12H-Na2Ba6Ru2V2O17: calculated and measured properties

Volume: calculated: r2SCAN 15.16 Å³/atom | expt.: 15.14 Å³/atom (diffraction)